Calculated properties

trigonal Ga<sub>2</sub>TeSe [No. 156], pressurized to 6 GPa by PBE+D3(BJ) → volume 23.8 Å³/atom
trigonal MgBe<sub>2</sub>As<sub>2</sub> [No. 164], at the lattice parameters of MgBe<sub>2</sub>P<sub>2</sub> by PBEsol+D3 (remark: doubtful: the gap is so narrow that the bands may be crossed or inverted) → computed smallest direct gap 2.511 eV
Cs2SnI6 [Fm-3m], -2.25% uniaxial strain along [111] by HSE06@PBE → computed smallest direct gap 0.918 eV
orthorhombic Lu<sub>2</sub>Ni<sub>3</sub>Si<sub>5</sub> [No. 72], uniaxial ε_[010] = +2%, ε<sub>⊥</sub> = 0 by PBE → mean distance to the nearest neighbour 2.403 Å, shortest distance from Si to its first shell of neighbours 2.253 Å, longest distance from Si to its first shell of neighbours 2.591 Å
orthorhombic ZrSiO<sub>4</sub> [No. 46] by MACE-MPA-0 (machine-learned potential) → volume 26.1 Å³/atom; vs expt.: ZrSiO4 (I41/amd): volume = 10.90 Å³/atom (diffraction)
cubic Sr<sub>2</sub>TiSnO<sub>6</sub> [No. 225] by PBE → shear modulus (Hill average) 92.37 GPa, Young's modulus (Hill average) 231.3 GPa, elastic constant C11 286.6 GPa, elastic constant C12 89.81 GPa, elastic constant C44 88.57 GPa
rhombohedral MgZn<sub>5</sub>S<sub>6</sub> [No. 146] by BLYP → formation energy -1.04 eV/atom
Sc3TiO6 [P-62m] by PBEsol → volume 13.9 Å³/atom
InGaAsSb [Pm] by PBE → shortest distance from In to its first shell of neighbours 2.661 Å, longest distance from In to its first shell of neighbours 2.827 Å
hexagonal Li<sub>2</sub>PbSi [No. 194] by MACE-MPA-0 (machine-learned potential) → lowest optical phonon at the zone centre (negative if imaginary) -92.50 cm⁻¹
Al<sub>2</sub>SeS, 2D slab by HSE06@PBE → computed band gap 2.82 eV
tetragonal Li<sub>2</sub>BaI<sub>4</sub> [No. 111] by PBE (remark: without LO-TO splitting) → highest zone-center phonon frequency 277 cm-1
tetragonal Rb<sub>2</sub>Hf<sub>2</sub>O<sub>5</sub> [No. 123] by r2SCAN → computed smallest direct gap 2.215 eV
monoclinic WMoSe<sub>2</sub>Te<sub>2</sub> [No. 11], under biaxial strain of +1.6% in the (001) plane, other dimensions fixed by PBE+D3(BJ) → mean distance to the nearest neighbour 2.634 Å, shortest distance from Se to its first shell of neighbours 2.523 Å, longest distance from Se to its first shell of neighbours 2.697 Å
orthorhombic V<sub>2</sub>O<sub>3</sub> [No. 62], at the lattice parameters of Ti<sub>2</sub>O<sub>3</sub> by PBE → net magnetic moment 0.69 μB/atom
SnSiO4 [P21] by mBJ → mean electron effective mass 0.75 m_e